DFT results

crystal; symmetry; case; theory; remark; result; observed
Tl3AsSe2S; Cm; -; DFT (PBEsol); -; volume 27 Å³ per atom; -
Ca2CuS3; P-6, No. 174; -; PET-OMat-S (machine-learned potential); -; formation energy -1.1 eV per atom; -
Cu2GaAlTe4; I-4, No. 82; (001) in-plane biaxial strain of +1%; DFT (PBE); -; volume 29 Å³ per atom; -
ScGaAlN3; P3m1, No. 156; -; DFT (PBE); -; theoretical band gap 1.4 eV; -
TiVMoN3; P3m1, No. 156; -; DFT (PBE); -; theoretical band gap 0.0 eV; -
Cd6S5Se; P3m1, No. 156; (10-10) in-plane biaxial strain of +0.8%; HSE06@PBE; -; theoretical band gap 1.6 eV; -
TaMoN2; P-3m1, No. 164; -; MACE-MPA-0 (machine-learned potential); -; volume 11 Å³ per atom; -
TaW2MoSe8; P3m1; -2.4% biaxial strain in the (0001) plane; DFT-LDA; -; density of states within about 0.4 eV of the Fermi level 0.223 states/eV per atom; -
LiMg3; Fm-3m, No. 225; -; AM05; -; volume 21 Å³ per atom; -
ZrNbSi2; Pmmm, No. 47; pressurized to 7.5 GPa; DFT (PBEsol); -; volume 16 Å³ per atom; -
Ca2InSbO6; P4/mmm; -; MACE-MPA-0+D3(BJ) (machine-learned potential); -; volume 13 Å³ per atom; -
tetragonal MgF2; -; pressurized to 2.5 GPa; hybrid DFT (HSE06); -; theoretical smallest direct gap 9.676 eV; MgF2 (P42/mnm) at ambient pressure: optical gap 11.8 eV (single crystal, approximate one-photon absorption edge)
GdCuAs2; P4/nmm, No. 129; -; MACE-MPA-0 (machine-learned potential); -; volume 19 Å³ per atom; -
HfSe2; -; sheet; DFT (r2SCAN); -; electron affinity 4.9 eV; -
BaAg2S2; P-3m1, No. 164; -; DFT (r2SCAN); -; volume 24 Å³ per atom; volume 23.97 Å³/atom (diffraction)
InBN2; P3m1; -; DFT (PBEsol); -; "density 6.143 g/cm³; mean distance to the nearest neighbour 1.702 Å; lattice constant a 3.040 Å; lattice constant c 5.189 Å; mean distance from the B site to its 4 nearest neighbours 1.739 Å"; -
2H-WSe2; -; +4.5% shear deformation between [1-100] and [0001]; PBE+D3(BJ); -; "mean distance to the nearest neighbour 2.532 Å; shortest distance from W to its first shell of neighbours 2.532 Å; longest distance from W to its first shell of neighbours 2.539 Å"; -
As2Te3; -; sheet; RPBE+D3; -; theoretical band gap 0.6 eV; -
Li2ZnSnS4; I-4, No. 82; -; DFT (PBEsol); -; formation energy -0.9 eV per atom; -
Co3PtGeSi3; Pm; -; revPBE; doubtful; density of states within about 0.2 eV of the Fermi level 0.376 states/eV per atom; -
Mn2AlB2 MAB phase; -; -; DFT (r2SCAN); -; "density of states within about 0.2 eV of the Fermi level 0.778 states/eV per atom; spin polarisation near the Fermi level -27.72 %; largest spin moment on one atom 2.138 μB"; ordered moment 0.71 μB (for Mn, 1.6 K, neutron powder diffraction)
SnGe4; I-4m2, No. 119; +0.75% shear deformation between [100] and [001]; SevenNet-l3i5 (machine-learned potential); -; "energy relative to the unstrained cell 0.094 meV/atom; shear stress 0.155 GPa"; -
Ni4Ag5Sn3; P3m1, No. 156; -; PET-OMat-S (machine-learned potential); -; volume 16 Å³ per atom; -
Hf2Zr3S10; -; sheet, biaxially strained in plane by +2.4%; HSE06@PBE; -; theoretical band gap 2.5 eV; -
orthorhombic SiS2; -; uniaxially strained by -1.5% along [010]; DFT (r2SCAN); -; theoretical band gap 3.0 eV; -
Cs2HgO2; I4/mmm, No. 139; (001) in-plane biaxial strain of +1%; PET-MAD-S 1.6 (machine-learned potential); -; "energy relative to the unstrained cell 0.543 meV/atom; mean in-plane stress, positive in tension 0.302 GPa"; -
Sr2TiRuO6; I4/m, No. 87; -; DFT (PBE); doubtful; density of states within about 0.2 eV of the Fermi level 0.248 states/eV per atom; -
β-quartz SiO2; -; uniaxially strained by -0.75% along [0001]; DFT (PBE); -; volume 14 Å³ per atom; unstrained SiO2 (P6222): volume 13.23 Å³/atom (diffraction)
Sn3SSe5; P3m1, No. 156; uniaxially strained by -4.5% along [0001]; HSEsol; -; theoretical band gap 0.8 eV; unstrained Sn3SSe5 (alloy, P-3m1): optical gap 1.41 eV (300 K, piezoreflectance)
2H-SiC; P63mc, No. 186; ε = +1% along [0001], all other strain components zero; DFT (PBE); -; "energy relative to the unstrained cell 1.700 meV/atom; uniaxial stress, positive in tension 5.219 GPa"; -
Pb2SnRuO6; P4/mmm, No. 123; -; SevenNet-l3i5 (machine-learned potential); -; volume 13 Å³ per atom; -
CaTe2; Pa-3; -; DFT (PBE); -; "shear modulus (Hill average) 9.97 GPa; Young's modulus (Hill average) 26.83 GPa; elastic constant C11 47.20 GPa; elastic constant C12 19.82 GPa; elastic constant C44 8.05 GPa"; -